formula; system; method; result; experiment
B2 ScZn; (110) facet, 9.3 Å thick film; GGA-PBEsol; density of states within about 0.2 eV of the Fermi energy 1.304 states/eV per atom; -
AlB2-type hafnium diboride; -; MACE-MPA-0 (machine-learned potential); atomic volume 10 Å³/atom; volume = 9.90 Å³/atom (diffraction)